{"formula": "Ca3Pd3Zn", "sg": "#63", "xc": "r²SCAN", "elastic constant C11 [GPa]": 99.2, "elastic constant C12 [GPa]": 46.7, "elastic constant C13 [GPa]": 48.5, "elastic constant C22 [GPa]": 85.6, "elastic constant C23 [GPa]": 48.8, "elastic constant C33 [GPa]": 89.4}
{"formula": "Ti6CuTe2", "sg": "#189", "xc": "r²SCAN", "bulk elastic modulus [GPa]": 124}
{"formula": "Cs3NaAg2As2", "sg": "Pm", "xc": "HSE", "calculated bandgap energy [eV]": 1.45}
{"formula": "TlAgUS3", "sg": "#63", "xc": "r2SCAN+rVV10", "modulus of the U atomic spin moment with SO coupling [μB]": 1.80, "total spin moment (SOC included) [μB per formula unit]": 1.87}
{"formula": "Ca6Pt2O", "sg": "#14", "xc": "r²SCAN", "E_f [eV per atom]": -1.23}
{"formula": "HfMn2", "sg": "#166", "xc": "r²SCAN", "V/N [Å³/atom]": 15.6, "experimental value": "HfMn2 (P63/mmc): volume 14.79 Å³/atom (diffraction)"}
{"formula": "Fr2OsBr6", "sg": "#225", "xc": "r2SCAN+rVV10", "valence-band separation Ev1 − Ev2 within the VBM spin channel [eV]": 0.00}
{"formula": "Ac3CuMn2O9", "sg": "#164", "xc": "r2SCAN+U", "orbital-resolved DOS at EF for Cu 3d (eV⁻¹ per Cu atom)": 0.36, "orbital-resolved DOS at EF for Mn 3d (eV⁻¹ per Mn atom)": 0.099, "orbital-resolved DOS at EF for Ac 6d (eV⁻¹ per Ac atom)": 0.001, "orbital-resolved DOS at EF for Ac 5f (eV⁻¹ per Ac atom)": 0.00, "orbital-resolved DOS at EF for O 2p (eV⁻¹ per O atom)": 0.028}
{"formula": "AuTaS2", "sg": "P63/mmc", "xc": "r²SCAN", "imaginary part of the interband dielectric function at 0.5 eV": 0.00, "imaginary part of the interband dielectric function at 0.75 eV": 1.5, "imaginary part of the interband dielectric function at 1 eV": 7.7, "imaginary part of the interband dielectric function at 1.25 eV": 9.6, "imaginary part of the interband dielectric function at 1.5 eV": 9.1, "imaginary part of the interband dielectric function at 2 eV": 13}
{"formula": "RbTaSBr4", "sg": "C2", "xc": "r2SCAN+rVV10", "elastic constant C46 [GPa]": 0.8}
{"formula": "ThMgAsN", "sg": "#166", "xc": "r²SCAN", "As 4p electron count per atom (filled states)": 4.6, "occupied As 4p band centre relative to the VBM [eV]": -1.81, "N 2p electron count per atom (filled states)": 3.9, "occupied N 2p band centre relative to the VBM [eV]": -1.97}
{"formula": "Ba12PdAu6", "sg": "#148", "xc": "r²SCAN", "bare plasma frequency ωpl [eV]": 1.52, "root-mean-square Fermi velocity [×10⁵ m/s]": 2.25, "product of resistivity and mean free path [×10⁻¹⁶ Ω m²]": 51.2, "ωp,min [eV]": 1.43, "ħω_p (max) [eV]": 1.69, "ρ × λ (best axis) [×10⁻¹⁶ Ω m²]": 44.3}
{"formula": "Y6MnSb2", "sg": "#189", "xc": "r2SCAN+rVV10", "Js [T]": 0.062, "spin polarization at EF [%]": 23}
{"formula": "MgGa4Al4", "sg": "#139", "xc": "r²SCAN", "ratio of absorption cross-section to particle volume for a small sphere suspended in water at wavelengths of 400 to 700 nm [μm²/μm³]": 2.5, "ratio of absorption cross-section to particle volume for a small sphere suspended in water at wavelengths of 700 to 1350 nm [μm²/μm³]": 0.89}
{"formula": "SrScAu2", "sg": "#123", "xc": "r²SCAN", "energy width ΔE of the hyperbolic window [eV]": 0.00, "average interband contribution to Im(ε) in the 800–2500 nm range": 25}
{"formula": "Li2BeGeO4", "sg": "#82", "xc": "r²SCAN", "E_f [eV per atom]": -2.35}
{"formula": "NiPd5As4", "sg": "#12", "xc": "r²SCAN", "bare plasma frequency ωpl [eV]": 4.36, "root-mean-square Fermi velocity [×10⁵ m/s]": 5.57, "product of resistivity and mean free path [×10⁻¹⁶ Ω m²]": 15.2, "ωp,min [eV]": 3.81, "ħω_p (max) [eV]": 4.78, "ρ × λ (best axis) [×10⁻¹⁶ Ω m²]": 12.9}
{"formula": "Sc4Rh2Cu", "sg": "#166", "xc": "r²SCAN", "unscreened Drude plasma frequency ħω_p [eV]": 4.05, "lowest bare plasma energy over all polarisations [eV]": 3.87, "lowest volume plasmon energy Ep [eV]": 12.25, "plasmonic quality factor −ε1/ε2 at 633 nm": 0.33, "solar absorptance αs (opaque) [%]": 46, "VLT (10 nm film) [%]": 37}
{"formula": "CuCo3Pd2Se8", "sg": "#160", "xc": "r²SCAN", "E_f [eV per atom]": -0.35}
{"formula": "In2HfF6", "sg": "P-3m1", "xc": "HSE", "calculated bandgap energy [eV]": 1.62}
{"formula": "Y7C2Bi3", "sg": "#65", "xc": "r2SCAN+rVV10", "Y 4d electron count per atom (filled states)": 2.1, "C 2p electron count per atom (filled states)": 3.3, "occupied C 2p band center relative to the Fermi level [eV]": -2.66, "Bi 6s electron count per atom (filled states)": 1.6, "occupied Bi 6s band center relative to the Fermi level [eV]": -11.57, "Bi 6p electron count per atom (filled states)": 3.7}
{"formula": "K3ReF8", "sg": "#186", "xc": "r²SCAN", "K 3p electron count per atom (filled states)": 6.0, "occupied K 3p band centre relative to the VBM [eV]": -11.89, "Re 5d electron count per atom (filled states)": 4.0, "occupied Re 5d band centre relative to the VBM [eV]": -4.84, "F 2p electron count per atom (filled states)": 5.6, "occupied F 2p band centre relative to the VBM [eV]": -4.31}
{"formula": "La2Pt4InAl3", "sg": "#115", "xc": "r²SCAN", "⟨V_Bader⟩(La) [Å3]": 21.4, "⟨V_Bader⟩(Pt) [Å3]": 29.5, "⟨V_Bader⟩(In) [Å3]": 18.5, "⟨V_Bader⟩(Al) [Å3]": 7.8}
{"formula": "Sc4GaS3", "sg": "#139", "xc": "r²SCAN", "remark": "metallic, and in good metals electrons carry most of the heat", "Wiedemann–Franz electronic thermal conductivity at 300 K [W/m-K]": 31, "Pugh ratio (K/G)": 1.49, "longitudinal speed of sound [km/s]": 6.77, "transverse sound velocity [km/s]": 4.03, "average acoustic velocity [km/s]": 4.46, "Debye temperature θD [K]": 502, "lower limit of lattice thermal conductivity [W/m-K]": 1.2}